Computed values

| compound | space group | system | method | remark | result | observed |
|---|---|---|---|---|---|---|
| Li5As | R32, #155 | - | GGA-PBE | - | mass per unit volume 1.854 g/cc; average nearest-neighbor distance 2.760 Å; a-axis lattice constant 4.937 Å; c 13.95 Å; mean distance between the arsenic site and the 12 closest atoms 2.835 Å | - |
| SnF4 | I4/mmm | +0.8% biaxial strain in the (001) plane | SCAN | - | harmonic mean of the directional hole effective masses 3.151 m_0 | - |
| ordered In0.5Ga0.5S | - | isolated sheet | HSEsol | - | calculated minimum vertical band gap 2.804 eV | - |
| Ga2NCl | - | sheet | GLLB-SC | - | m_e* 0.30 m_0 | - |
| CoRuNiSi6 | P3m1 | - | GGA-PBEsol | - | calculated energy band gap 0.00 eV | - |
| Cs2FBr | P4/mbm, #127 | - | rSCAN | - | calculated energy band gap 4.60 eV | - |
| Al5AgCo | Cm, #8 | - | GGA-PBE | doubtful: it includes the strain energy of another functional's geometry | heat of formation -0.11 eV atom⁻¹ | - |
| Na6SiWO8 | P2, #3 | +1% biaxial strain in the (100) plane, other dimensions held | DFT-LDA | doubtful | harmonic mean of the directional hole effective masses 2.927 m_0 | - |
| BiNaS2 | Fdd2, #43 | - | GGA-PBE | - | mass per unit volume 5.011 g/cc; average nearest-neighbor distance 2.732 Å; a-axis lattice constant 8.135 Å; unit-cell edge length b 11.82 Å; c 8.162 Å; shortest distance between bismuth and a neighbouring atom 2.684 Å | - |
| Sr2TiNbO6 | P4/mmm | +2.25% biaxial strain in the (001) plane, other dimensions held | GGA-PBE | - | average nearest-neighbor distance 2.174 Å; smallest first-neighbour distance of titanium 1.996 Å; distance from Ti to its farthest first-shell neighbor 2.049 Å | - |
| LiCs2AsBr6 | P4/mmm, #123 | - | GGA-PBE | doubtful: it includes the strain energy of another functional's geometry | heat of formation -1.26 eV atom⁻¹ | - |
| ZrAg2BaTe4 | Cmm2, #35 | at 1 GPa | HSE06@PBE | - | calculated energy band gap 1.74 eV | - |
| AlGa5As6 | Cm, #8 | +1.6% uniaxial strain along [001] | GGA-PBEsol | - | distance from As to its farthest first-shell neighbor 2.482 Å; mean strain normal to the load axis -0.379 % | - |
| AlInGaN3 | P4mm, #99 | - | PET-OMat-S (machine-learned potential) | - | heat of formation -0.23 eV atom⁻¹ | - |
| Mo4AlC3 | P63/mmc | -3% uniaxial strain along [11-20] | PET-OMAD-S (machine-learned potential) | - | elastic strain energy 7.010 meV per atom; axial stress under uniaxial loading (tensile positive) -6.077 GPa | - |
| FeEu3O | Pm-3m, #221 | - | SevenNet-0 (machine-learned potential) | - | isotropic shear modulus μ (Hill approximation) 25.58 GPa; Hill Young's modulus E_H 63.93 GPa; c11 76.09 GPa; c12 25.71 GPa; c44 25.85 GPa; Hill-averaged Poisson ratio 0.249 | - |
| Ga2SbAs3 | Imm2 | on the lattice of Ga2AlAs3 | GGA-PBE | - | average nearest-neighbor distance 2.432 Å; mean distance between the antimony site and the 4 closest atoms 2.730 Å | - |
| Pt4MgLi | P-6, #174 | +2.4% biaxial strain in the (0001) plane | PW91 | - | DOS within ~0.2 eV of E_F 0.536 states/eV per atom; elastic strain energy 15.96 meV per atom; average in-plane normal stress (+ tensile, − compressive) 6.546 GPa | - |
| Sr2HfFeO6 | Fm-3m | -1.6% biaxial strain in the (001) plane | GGA-PBEsol | - | magnetization M 0.20 μB/atom | - |
| Sn2Mg3As2O2 | I4/mmm | - | GGA-PBE | - | DOS within ~0.2 eV of E_F 0.053 states/eV per atom | - |
| ordered AgSbS1.5Te1.5 | Cm, #8 | - | GGA-PBE | - | heat of formation -0.02 eV atom⁻¹ | - |
| ordered Sn0.5Si0.5O2 | Cmmm, #65 | +2% biaxial strain in the (010) plane | DFT-LDA | - | calculated energy band gap 1.14 eV | - |
| CuSbF4 | Cmmm, #65 | at 12 GPa | GGA-PBE | - | calculated energy band gap 0.00 eV | - |
| MnS | P6_3/mmc, #194 | at 2.5 GPa | GGA-PBE | - | magnetization M 0.00 μB/atom | - |
| YSc2N3 | P-3m1 | +1% biaxial strain in the (0001) plane | GGA-PBEsol | - | volume per atom 12.4 A^3/atom | - |
| rock-salt LaP | - | +2.4% biaxial strain in the (001) plane, other dimensions held | GGA-PBEsol | without LO-TO splitting | highest phonon wavenumber at q = 0 (without LO–TO splitting) 182 cm-1 | - |
| Co2HfSi2 | I4/mmm, #139 | - | SevenNet-0 (machine-learned potential) | - | volume per atom 13.4 A^3/atom | - |
| hexagonal H2CdO2 | - | -1% biaxial strain in the (0001) plane | r2SCAN+D3(BJ) | - | calculated minimum vertical band gap 2.667 eV | - |
| ZnGeO2 | C2/m, #12 | - | PBE0@PBE | - | calculated minimum vertical band gap 3.196 eV | - |
| ordered Cd0.8Hg0.2S | P3m1, #156 | +0.8% uniaxial strain along [0001] | GGA-PBEsol | - | m_e* 0.08 m_0 | - |
| SnZnO3 | C2/m, #12 | +3% uniaxial strain along [001] | GGA-PBE | - | volume per atom 12.9 A^3/atom | - |
| LaRbS2 | R-3m, #166 | -2.4% biaxial strain in the (10-10) plane | GGA-PBEsol | - | volume per atom 28.8 A^3/atom | unstrained LaRbS2 (R-3m): volume = 30.54 Å³/atom (293 K, diffraction) |